Simulation summary

Compound; Space group; System; experiment; Theory; Remark; Result
hexagonal close-packed rhenium; -; +0.75% biaxial strain in the (0001) plane; unstrained Re (P63/mmc): volume 14.71 Å³/atom (diffraction); PET-OMAD-S (machine-learned potential); -; volume 14.7 Å³/atom
Fe2Ni; P-3m1, No. 164; +2% biaxial strain in the (0001) plane; -; PET-OMat-S (machine-learned potential); -; volume 11.7 Å³/atom
Ge2As2STe4; Cm, No. 8; -; -; r2SCAN; doubtful: the gap is so narrow that the bands may be inverted; electron effective mass 0.07 m_e
Ge2Si; P3m1, No. 156; +2% uniaxial strain along [11-20]; -; GFN1-xTB (tight binding); -; computed band gap 0.00 eV
AsZrN2Cl; I-4m2, No. 119; -; -; SevenNet-l3i5 (machine-learned potential); -; formation energy -0.39 eV/atom
ordered In0.5Ga0.5N; P3m1, No. 156; +3.6% shear strain between [0001] and [1-100]; -; LDA; -; electron effective mass 0.07 m_e
2H-copper(I) gallium oxide; -; +3% biaxial strain in the (0001) plane, other dimensions held; unstrained CuGaO2 (phase not stated): optical gap 3.6 eV (direct absorption edge, at F and L points); HSEsol; -; computed band gap 2.10 eV
InGaAlAs3; P3m1; -0.75% uniaxial strain along [11-20]; -; PBE; -; "energy relative to the unstrained cell 0.397 meV/atom; uniaxial stress, positive in tension -0.642 GPa"
SnGeSi2O8; P2/m; +2% uniaxial strain along [010]; -; SevenNet-0 (machine-learned potential); -; "energy relative to the unstrained cell 4.288 meV/atom; uniaxial stress, positive in tension 7.025 GPa"
Ba2LaTaO6; R-3, No. 148; -; -; r2SCAN+rVV10; -; volume 16.0 Å³/atom
Ir3Cd3AlAs; Pmm2, No. 25; -; -; PBEsol; -; "density 12.17 g/cm³; mean distance to the nearest neighbour 2.627 Å; lattice constant a 4.046 Å; lattice constant b 7.209 Å; lattice constant c 4.751 Å; mean distance from the Ir site to its first shell of neighbours 2.851 Å"
ordered Sc0.6In0.2Ga0.2N; I4mm, No. 107; +0.5% uniaxial strain along [001]; -; PBEsol; -; mean transverse strain -0.128 %
ordered In0.5Ga0.5Te; -; two-dimensional crystal; -; WC; doubtful; electron effective mass 0.12 m_e
ordered Ge0.75Si0.25; P-4m2, No. 115; +2% uniaxial strain along [001]; -; PBE; -; "lattice constant a 3.993 Å; lattice constant c 5.783 Å; density 4.430 g/cm³; mean distance to the nearest neighbour 2.454 Å; shortest distance from Si to its first shell of neighbours 2.443 Å; longest distance from Si to its first shell of neighbours 2.443 Å"
TiBiSc2O6; R32, No. 155; -; -; PET-OMat-S (machine-learned potential); -; volume 12.8 Å³/atom
Hf2ZrNbO8; R3m, No. 160; on the lattice of Hf2ZrGeO8; -; r2SCAN; doubtful; density of states within about 0.4 eV of the Fermi level 0.323 states/eV per atom
wurtzite HgTe; P63mc; +0.75% biaxial strain in the (11-20) plane; -; PET-MAD-S 1.6+D3(BJ) (machine-learned potential); -; lowest optical phonon at the zone centre (negative if imaginary) 14.13 cm⁻¹
delafossite copper indium oxide; -; +0.75% biaxial strain in the (11-20) plane; -; PBE; doubtful: the gap is so narrow that the bands may be crossed or inverted; computed band gap 0.12 eV
Sn4Si4C5Ge3; P3m1; +2.25% biaxial strain in the (10-10) plane; -; r2SCAN+rVV10; -; density of states within about 0.4 eV of the Fermi level 0.132 states/eV per atom
CaZnO2; P-4m2, No. 115; -0.75% biaxial strain in the (001) plane; -; rigid-ion Morse (force field); "doubtful: it relaxed to a cell whose proportions differ from the given one's by over 8%; without LO-TO splitting"; highest zone-center phonon 605 cm-1
AuNiSe2; Amm2; -; -; PBE; doubtful: it relaxed to a cell whose proportions differ from the given one's by over 8%; density of states within about 0.4 eV of the Fermi level 0.825 states/eV per atom
Cd2HgTe3; P3m1; -; -; LDA; doubtful: the gap is so narrow that the bands may be crossed or inverted; computed band gap 0.09 eV
Pd3Au3Sn2; Pmm2; -2.4% biaxial strain in the (001) plane, other dimensions held; -; PBEsol; -; computed band gap 0.00 eV
GeSn2N4; P2_1/m, No. 11; -; -; LDA; -; electron effective mass 0.15 m_e
MgBi2TiO6; R-3, No. 148; -; -; vdW-DF; -; volume 13.1 Å³/atom
CaCrO3; Pm-3m; at 2.5 GPa; -; BLYP; -; volume 11.0 Å³/atom
AuScZn2; Fm-3m; -; -; PBE; -; volume 16.6 Å³/atom
Pb3ZrSn2O9; P-3m1, No. 164; -; -; PBE; -; volume 14.3 Å³/atom
GeSi5; I-4m2, No. 119; at 2 GPa; -; TPSS; -; computed smallest direct gap 0.626 eV
ferroelectric LiNbO3; R3c; -; band gap 4.09 eV (UV absorption edge); HSE06@PBE; -; computed band gap 5.46 eV
Pt3Hg3Sn2; Pm, No. 6; -; -; PBE; -; density of states within about 0.2 eV of the Fermi level 0.337 states/eV per atom
NaCuO; I4/mmm, No. 139; -4.5% biaxial strain in the (100) plane, other dimensions held; -; PBE; -; "mean distance to the nearest neighbour 1.981 Å; shortest distance from Cu to its first shell of neighbours 1.832 Å; longest distance from Cu to its first shell of neighbours 1.835 Å"